First-principles data

tetragonal BTO [P4mm] by DFT-r2SCAN (remark: doubtful) => c 4.085 angstrom, shortest distance between titanium and a neighbouring atom 1.844 angstrom; vs observed: a = 3.994, c = 4.038 Å (tetragonal, phase stable 263-397 K)
LaRu₃Si₂ [P6/mmm], (101̄0) plane strained biaxially by +1% by DFT-PBEsol => c 3.609 angstrom, volumetric mass density 8.361 g/cm³, average distance from each atom to its closest neighbor 2.556 angstrom, shortest center-to-vertex distance in the La coordination polyhedron 3.217 angstrom, d_max from La to its first coordination shell 3.609 angstrom, (101̄0) out-of-plane strain -0.958 %; vs observed: unstrained LaRu3Si2 (P6/mmm): a = 5.676, c = 3.558 Å (powder XRD at room temperature)
PtS [P42/mmc], +1% biaxial strain in the (100) plane by DFT-PBEsol => c 6.130 angstrom, volumetric mass density 10.20 g/cm³, average distance from each atom to its closest neighbor 2.314 angstrom, shortest center-to-vertex distance in the Pt coordination polyhedron 2.312 angstrom, d_max from Pt to its first coordination shell 2.321 angstrom, (100) out-of-plane strain -0.975 %; vs observed: unstrained PtS (cooperite, tetragonal, P42/mmc): density 10.04 g/cm³; unstrained PtS (tetragonal, B17, P42/mmc): a = 3.469, c = 6.109 Å
Cs₄MnAs₂Cl₁₂ [R3̄m], uniaxial [11̄00] strain of -0.75% by DFT-PBEsol => c 35.53 angstrom, volumetric mass density 3.570 g/cm³, average distance from each atom to its closest neighbor 2.645 angstrom, shortest center-to-vertex distance in the Cl coordination polyhedron 2.335 angstrom, d_max from Cl to its first coordination shell 2.725 angstrom, average lateral strain 0.184 %
Ga₂Al₂B₃As₇ [I4̄m2], uniaxial [100] strain of -1.2% by DFT-PBEsol => c 38.20 angstrom, volumetric mass density 4.823 g/cm³, average distance from each atom to its closest neighbor 2.241 angstrom, shortest center-to-vertex distance in the Ga coordination polyhedron 2.388 angstrom, d_max from Ga to its first coordination shell 2.394 angstrom, average lateral strain 0.231 %
LaPd₂Sb₂ [P4/nmm], (100) plane strained biaxially by -0.5% by DFT-r2SCAN => c 10.36 angstrom, volumetric mass density 8.639 g/cm³, average distance from each atom to its closest neighbor 2.794 angstrom, shortest center-to-vertex distance in the Sb coordination polyhedron 2.600 angstrom, d_max from Sb to its first coordination shell 2.695 angstrom, (100) out-of-plane strain 0.625 %; vs observed: unstrained LaPd2Sb2 (CaBe2Ge2 type, P4/nmm): a = 4.568, c = 10.266 Å (polycrystal, x-ray diffraction)
CoNiSi₄ [P4/mmm], uniaxial [100] strain of -0.8% by DFT-PBEsol => c 5.365 angstrom, volumetric mass density 5.053 g/cm³, average distance from each atom to its closest neighbor 2.297 angstrom, shortest center-to-vertex distance in the Co coordination polyhedron 2.290 angstrom, d_max from Co to its first coordination shell 2.297 angstrom, average lateral strain 0.227 %
InGaSb2 [P3m1], -2.4% biaxial strain in the (10-10) plane by DFT-PBEsol => c 7.178 angstrom, volumetric mass density 5.799 g/cm³, average distance from each atom to its closest neighbor 2.666 angstrom, shortest center-to-vertex distance in the Sb coordination polyhedron 2.621 angstrom, d_max from Sb to its first coordination shell 2.780 angstrom, (101̄0) out-of-plane strain 1.903 %
Hf₃Zr₂CN₄ [R3m], (101̄0) plane strained biaxially by +2% by DFT-PBEsol => c 40.08 angstrom, volumetric mass density 10.87 g/cm³, average distance from each atom to its closest neighbor 2.258 angstrom, shortest center-to-vertex distance in the Hf coordination polyhedron 2.229 angstrom, d_max from Hf to its first coordination shell 2.336 angstrom, (101̄0) out-of-plane strain -1.392 %
MnBN₂ [P6̄m2] by rVV10 (remark: doubtful) => c 7.266 angstrom
Ba2NbSnO6 [P4/mmm], -1.5% biaxial strain in the (001) plane by DFT-PBEsol (remark: doubtful) => c 8.364 angstrom, d_max from O to its first coordination shell 2.170 angstrom, (001) out-of-plane strain 0.536 %
K3SbTe4 [R3c], -2.4% uniaxial strain along [11-20] by DFT-PBE => c 15.07 angstrom, volumetric mass density 3.841 g/cm³, average distance from each atom to its closest neighbor 3.056 angstrom, shortest center-to-vertex distance in the Te coordination polyhedron 2.767 angstrom, d_max from Te to its first coordination shell 2.775 angstrom, average lateral strain 1.009 %
Sr2HfTiO6 [I4/m], +2% uniaxial strain along [110] by DFT-PBE => c 8.079 angstrom, volumetric mass density 6.256 g/cm³, average distance from each atom to its closest neighbor 2.127 angstrom, shortest center-to-vertex distance in the Hf coordination polyhedron 2.070 angstrom, d_max from Hf to its first coordination shell 2.105 angstrom, average lateral strain -0.410 %
Hg₃SSeTe [P3m1] by DFT-PBE (remark: doubtful) => c 10.95 angstrom
ordered Mg₀.₄Zn₀.₆O [R3m], (112̄0) plane strained biaxially by -0.75% by DFT-PBEsol => c 39.12 angstrom, volumetric mass density 4.580 g/cm³, average distance from each atom to its closest neighbor 1.966 angstrom, shortest center-to-vertex distance in the Zn coordination polyhedron 1.967 angstrom, d_max from Zn to its first coordination shell 1.977 angstrom, (112̄0) out-of-plane strain 0.695 %
NbMoRu2 [P4/mmm], -0.75% biaxial strain in the (100) plane by DFT-PBEsol => c 7.324 angstrom, volumetric mass density 10.98 g/cm³, average distance from each atom to its closest neighbor 2.689 angstrom, shortest center-to-vertex distance in the Ru coordination polyhedron 2.659 angstrom, d_max from Ru to its first coordination shell 2.862 angstrom, (100) out-of-plane strain 0.677 %
PbGeSi14 [P-42m], -1% biaxial strain in the (100) plane by DFT-PBEsol => c 10.95 angstrom, volumetric mass density 3.345 g/cm³, average distance from each atom to its closest neighbor 2.369 angstrom, shortest center-to-vertex distance in the Ge coordination polyhedron 2.375 angstrom, d_max from Ge to its first coordination shell 2.375 angstrom, (100) out-of-plane strain 0.870 %
Cd₃S₂Se [P3m1], (101̄0) plane strained biaxially by -2% by DFT-PBEsol => c 20.02 angstrom, volumetric mass density 5.264 g/cm³, average distance from each atom to its closest neighbor 2.522 angstrom, shortest center-to-vertex distance in the S coordination polyhedron 2.503 angstrom, d_max from S to its first coordination shell 2.529 angstrom, (101̄0) out-of-plane strain 2.296 %
IrCuAl₃ [P3m1], (101̄0) plane strained biaxially by -1.2% by DFT-PBE => c 5.017 angstrom, volumetric mass density 7.253 g/cm³, average distance from each atom to its closest neighbor 2.474 angstrom, shortest center-to-vertex distance in the Cu coordination polyhedron 2.465 angstrom, d_max from Cu to its first coordination shell 2.877 angstrom, (101̄0) out-of-plane strain 0.853 %
Ta₃V₃GaGe [R3], (101̄0) plane strained biaxially by +1.5% by DFT-PBEsol => c 8.580 angstrom, volumetric mass density 11.48 g/cm³, average distance from each atom to its closest neighbor 2.530 angstrom, shortest center-to-vertex distance in the V coordination polyhedron 2.450 angstrom, d_max from V to its first coordination shell 3.184 angstrom, (101̄0) out-of-plane strain -2.196 %
In2GaAlSb4 [R3m], -0.5% uniaxial strain along [11-20] by DFT-PBE => c 44.62 angstrom, volumetric mass density 5.088 g/cm³, average distance from each atom to its closest neighbor 2.739 angstrom, shortest center-to-vertex distance in the Sb coordination polyhedron 2.692 angstrom, d_max from Sb to its first coordination shell 2.870 angstrom
Pb3SnRu2O9 [P4/mmm], -2% biaxial strain in the (100) plane by DFT-PBEsol => c 11.72 angstrom, volumetric mass density 9.731 g/cm³, average distance from each atom to its closest neighbor 2.107 angstrom, shortest center-to-vertex distance in the Sn coordination polyhedron 1.951 angstrom, d_max from Sn to its first coordination shell 2.032 angstrom, (100) out-of-plane strain 1.765 %
ScInY₂O₆ [R3], (101̄0) plane strained biaxially by -3% by DFT-PBEsol => c 14.10 angstrom, volumetric mass density 5.684 g/cm³, average distance from each atom to its closest neighbor 2.099 angstrom, shortest center-to-vertex distance in the In coordination polyhedron 2.095 angstrom, d_max from In to its first coordination shell 2.279 angstrom, (101̄0) out-of-plane strain 2.810 %
chalcopyrite cadmium germanium phosphide, uniaxial [100] strain of -0.75% by DFT-r2SCAN => c 10.87 angstrom, volumetric mass density 4.574 g/cm³, average distance from each atom to its closest neighbor 2.391 angstrom, shortest center-to-vertex distance in the Cd coordination polyhedron 2.562 angstrom, d_max from Cd to its first coordination shell 2.563 angstrom, average lateral strain 0.260 %; vs observed: unstrained CdGeP2 (I-42d): a = 5.741, c = 10.775 Å; unstrained CdGeP2 (chalcopyrite, I-42d): density 4.48 g/cm³